Relaxed structures from a DFT study of 2H-WS2 (P63/mmc) with Sb on 2.08% of the S sites (7.7×10²⁰ cm⁻³); bulk layered crystal, periodic array of neutral dopants, at the undoped r2SCAN+rVV10 lattice

They can include metastable forms, forms that only their symmetry keeps from distorting, and reference structures, such as a clean host or a free molecule. Many lattices were held, and may come from another functional.

A doped cell (47 S, 1 Sb and 24 W atoms), relaxed in r2SCAN+rVV10 on the undoped crystal's lattice:
72
Lattice="0 -10.9829 0 -9.5115 -5.4914 0 0 0 -12.4942" pbc="T T T"
S -6.34 -12.819 -10.958
S -7.926 -10.072 -10.964
S -4.754 -10.072 -10.958
S -1.586 -10.069 -10.958
S -6.339 -7.324 -10.96
S -3.173 -7.328 -10.958
S -0.001 -7.329 -10.96
S -7.926 -4.577 -10.958
S -4.759 -4.581 -10.958
S -1.587 -4.581 -10.964
S -3.174 -1.833 -10.96
S 0 -1.833 -10.964
W -7.926 -11.905 -9.398
W -4.757 -11.902 -9.391
W -6.339 -9.155 -9.398
W -3.171 -9.156 -9.39
W -0.001 -9.157 -9.391
W -7.925 -6.409 -9.398
W -4.756 -6.41 -9.391
W -1.586 -6.413 -9.398
W -6.341 -3.665 -9.39
W -3.174 -3.664 -9.398
W 0 -3.665 -9.399
W -1.588 -0.917 -9.398
S -6.343 -12.816 -7.826
S -7.921 -10.075 -7.841
S -4.758 -10.071 -7.826
S -1.586 -10.073 -7.826
S -6.342 -7.326 -7.828
S -3.17 -7.325 -7.826
S -0.001 -7.326 -7.827
S -7.927 -4.582 -7.826
S -4.755 -4.579 -7.826
S -1.591 -4.583 -7.84
S -3.171 -1.834 -7.827
S 0 -1.828 -7.841
Sb -9.508 -9.151 -5.09
S -9.506 -14.645 -4.651
S -7.916 -11.907 -4.654
S -4.754 -11.894 -4.652
S -1.586 -11.886 -4.653
S -6.325 -9.151 -4.654
S -3.165 -9.151 -4.653
S -7.916 -6.395 -4.654
S -4.748 -6.403 -4.651
S -1.587 -6.415 -4.653
S -6.336 -3.659 -4.653
S -3.178 -3.659 -4.653
W -9.507 -12.818 -3.092
W -6.335 -12.816 -3.086
W -3.172 -12.808 -3.092
W -7.898 -10.08 -3.092
W -4.746 -10.064 -3.086
W -1.584 -10.062 -3.085
W -9.507 -7.292 -3.09
W -6.331 -7.317 -3.092
W -3.167 -7.325 -3.085
W -7.917 -4.571 -3.085
W -4.756 -4.573 -3.085
W -1.606 -4.589 -3.09
S -9.507 -9.151 -1.578
S -9.506 -14.642 -1.526
S -7.925 -11.909 -1.526
S -4.751 -11.896 -1.526
S -1.593 -11.893 -1.525
S -3.166 -9.151 -1.521
S -6.327 -9.142 -1.526
S -7.909 -6.401 -1.525
S -4.752 -6.405 -1.526
S -1.577 -6.418 -1.525
S -6.336 -3.659 -1.521
S -3.175 -3.65 -1.525
